compound  symmetry  system  method  remark  result  experiment
1T-HfS<sub>2</sub>  -  -  DD-RSH-CAM  -  calculated minimum direct energy gap 2.803 eV  -
Al<sub>6</sub>Ga<sub>2</sub>GdLa  Amm2, orthorhombic  -  PBEsol  -  total magnetic moment per atom 0.69 Bohr magnetons per atom  -
Cu<sub>5</sub>InSn<sub>2</sub>  Amm2, orthorhombic  -  r2SCAN  -  E<sub>f</sub> 0.14 eV atom⁻¹  -
BaCaMgTe<sub>3</sub>  Cmcm, orthorhombic  -3% equibiaxial strain in (100)  HSEsol  -  calculated energy band gap 1.98 eV  -
Rh<sub>2</sub>Sb  Fm-3m, cubic  -  MACE-MPA-0 (machine-learned potential)  -  E<sub>f</sub> -0.34 eV atom⁻¹  -
O<sub>4</sub>Ru  C2/c, monoclinic  P = 3 GPa  BEEF-vdW  -  atomic volume 15.1 Å³ per atom  -
HgS  Pmmn  -  PBEsol  without LO-TO splitting  ω<sub>max</sub>(Γ) 298 1/cm  HgS (cinnabar, P3121): highest zone-centre phonon = 347.6 cm⁻¹ (powder, Raman spectroscopy)
SeTe<sub>2</sub>  P1, triclinic  -1% equibiaxial strain in (001)  LDA  -  calculated energy band gap 0.00 eV  -
CoSiV  P-62m, hexagonal  -  PBEsol  -  aggregate shear-wave velocity V<sub>S</sub> 4.120 km s⁻¹; elastic Debye temperature θ<sub>D</sub> 602.9 K  -
CPb<sub>2</sub>  I-4m2, tetragonal  -  optB86b-vdW  -  E<sub>f</sub> 1.08 eV atom⁻¹  -
ordered In<sub>0.25</sub>Ga<sub>0.25</sub>Al<sub>0.5</sub>Sb  P-4m2, tetragonal  -  r2SCAN  -  atomic volume 30.6 Å³ per atom  -
InSc<sub>2</sub>Zn  P4/mmm, tetragonal  -  LDA  -  electronic DOS in a window of about ±0.2 eV centered on the Fermi energy 0.752 states/eV per atom; mean Fermi speed 2.667 10⁵ m/s  -
ordered ScTa<sub>0.5</sub>Nb<sub>0.5</sub>Ge  P-4m2, tetragonal  -  MACE-MPA-0 (machine-learned potential)  -  E<sub>f</sub> -0.62 eV atom⁻¹  -
Sc6WO12  R-3  +3.6% shear strain between [1-100] and [0001]  r2SCAN  -  lowest zone-center optical phonon frequency (negative if imaginary) 128.6 1/cm  -
BaO<sub>8</sub>Sb<sub>2</sub>Sn  P-3m1, trigonal  -  WC  doubtful  hole effective mass m<sub>h</sub>* harmonically averaged over directions 4.981 m₀  -
ordered YSBr<sub>0.5</sub>I<sub>0.5</sub>  Pmm2, orthorhombic  -  rVV10  -  atomic volume 31.6 Å³ per atom  -
Ta<sub>2</sub>Zr<sub>3</sub>  Fmmm, orthorhombic  in the unit cell of Ta<sub>2</sub>Nb<sub>3</sub>  r2SCAN  -  electronic DOS in a window of about ±0.2 eV centered on the Fermi energy 1.342 states/eV per atom  -
F<sub>3</sub>Li<sub>2</sub>Na  Immm, orthorhombic  -  SevenNet-l3i5 (machine-learned potential)  -  atomic volume 10.4 Å³ per atom  -
L10 AuCu  -  +2% [100] uniaxial strain, lateral dimensions fixed  PET-OMAD-S (machine-learned potential)  -  lowest zone-center optical phonon frequency (negative if imaginary) 137.7 1/cm  -
CdK<sub>2</sub>O<sub>4</sub>Zr  I-4, tetragonal  -  MACE-MPA-0 (machine-learned potential)  doubtful: it relaxed to a cell whose proportions differ from the given one's by over 8%  atomic volume 19.9 Å³ per atom  -
antiperovskite AlCTi<sub>3</sub>  -  under uniaxial strain of +0.75% in the [110] direction  HSEsol  without LO-TO splitting  ω<sub>max</sub>(Γ) 739 1/cm  -
Ba2AgSi  R3m  -  PBEsol  -  lowest zone-center optical phonon frequency (negative if imaginary) 61.04 1/cm  -
Al<sub>2</sub>As<sub>3</sub>B<sub>3</sub>Sb<sub>2</sub>  Imm2, orthorhombic  P = 16 GPa  PET-MAD-S 1.6 (machine-learned potential)  -  lowest zone-center optical phonon frequency (negative if imaginary) 38.45 1/cm  -
GeMgO<sub>3</sub> ilmenite  -  under uniaxial strain of -1% in the [0001] direction  WC  -  atomic volume 10.0 Å³ per atom  unstrained GeMgO3 (R-3): volume = 9.67 Å³/atom (diffraction)
AlAs<sub>2</sub>B<sub>3</sub>P<sub>2</sub>  P3m1, trigonal  -2% equibiaxial strain in (0001)  HSEsol  -  atomic volume 13.9 Å³ per atom  -
AgGa<sub>2</sub>La  R-3m, rhombohedral  -  r2SCAN  without LO-TO splitting  ω<sub>max</sub>(Γ) 183 1/cm  -
Co<sub>4</sub>GaY  F-43m, cubic  under uniaxial strain of -3% in the [001] direction  PET-OMat-S (machine-learned potential)  -  total energy per atom referenced to zero strain 2.043 meV/atom; σ (uniaxial, tension positive) -1.652 GPa  -
antiperovskite Ca<sub>3</sub>OSn  -  -0.75% equibiaxial strain in (111)  CHGNet 0.3.0 (machine-learned potential)  without LO-TO splitting  ω<sub>max</sub>(Γ) 162 1/cm  -
antiperovskite Co3MgC  Pm-3m  -  MACE-MPA-0 (machine-learned potential)  -  atomic volume 10.7 Å³ per atom  -
ordered HgIn<sub>0.5</sub>Al<sub>0.5</sub>I<sub>2</sub>  P1, triclinic  +2.25% equibiaxial strain in (001)  LDA  -  atomic volume 35.7 Å³ per atom  -
FeC2  Cmmm  on the lattice of FeB2  PBEsol  -  mean distance to the closest neighbouring atom 1.646 Å; average distance from the C site to its 3 nearest neighbors 1.524 Å  -
S<sub>2</sub>Se<sub>4</sub>SiSn<sub>2</sub>  P3m1, trigonal  P = 2 GPa  PET-OMat-S+D3(BJ) (machine-learned potential)  -  atomic volume 21.7 Å³ per atom  -